Q: What does PBEsol give for L12 AuCu3?
A: The compression modulus is 170 GPa.
In experiments on AuCu3 (Pm-3m), the bulk modulus is 152 GPa.

Q: What does PBEsol give for AlGaSb2 (aluminum gallium antimonide) (space group P-4m2, no. 115)?
A: The compression modulus is 53 GPa.

Q: What does PBEsol give for CoNi3Si8 (cobalt nickel silicide) (space group Pm-3m, no. 221)?
A: The compression modulus is 166 GPa.

Task: estimate the PBEsol result for B1 scandium monoantimonide.
Answer: compression modulus 72 GPa
As measured, ScSb (Fm-3m) has a bulk modulus of 58 GPa.

Task: estimate the optB88-vdW result for the Ba-Bi compound BaBi3 (space group Pm-3m, no. 221).
Answer: compression modulus 39 GPa

Q: What does PBEsol give for ScGaAlN3 (scandium gallium aluminum nitride) (space group P3m1, no. 156)?
A: The compression modulus is 231 GPa.

Q: What does LDA give for ScInN2 (scandium indium nitride) (space group P4/mmm, no. 123)?
A: The compression modulus is 208 GPa.

Q: What does PBEsol give for InAlO3 (indium aluminum oxide) (space group R3m, no. 160)?
A: The compression modulus is 197 GPa.

Q: What does r2SCAN give for Hf2TiC3 (hafnium titanium carbide) (space group P-3m1, no. 164)?
A: The compression modulus is 247 GPa.

Task: estimate the PBEsol result for Hg2Ge (mercury germanide) (space group Fm-3m, no. 225).
Answer: compression modulus 55 GPa

Task: estimate the PBEsol result for rock-salt BaS (space group Fm-3m) (at 2 GPa).
Answer: compression modulus 55 GPa
In the lab, BaS (Fm-3m) at ambient pressure shows a bulk modulus of 55.6 GPa.

Task: estimate the PBEsol result for 3R-copper aluminum dioxide.
Answer: compression modulus 182 GPa
In the lab, it shows a bulk modulus of 200 GPa (high-pressure X-ray diffraction).

Q: What does PBEsol give for antifluorite Mg2Ge (space group Fm-3m)?
A: The compression modulus is 53 GPa.
Experimentally, it has a bulk modulus of 54.6 GPa (single crystal, from measured single-crystal elastic constants).

Task: estimate the PBEsol result for NaCl-type strontium monoselenide (-2.4% uniaxial strain parallel to [110]).
Answer: compression modulus 48 GPa
In experiments on unstrained SrSe (Fm-3m), the bulk modulus is 46.7 GPa (298 K, isothermal).

Task: estimate the LDA result for villiaumite (sodium fluoride).
Answer: compression modulus 63 GPa
When it is measured, the bulk modulus is 48.2 GPa (300 K, adiabatic).

Q: What does PBEsol give for SrGaSnH (strontium gallium tin hydride) (space group P3m1, no. 156) (+1.5% uniaxial strain parallel to [0001])?
A: The compression modulus is 43 GPa.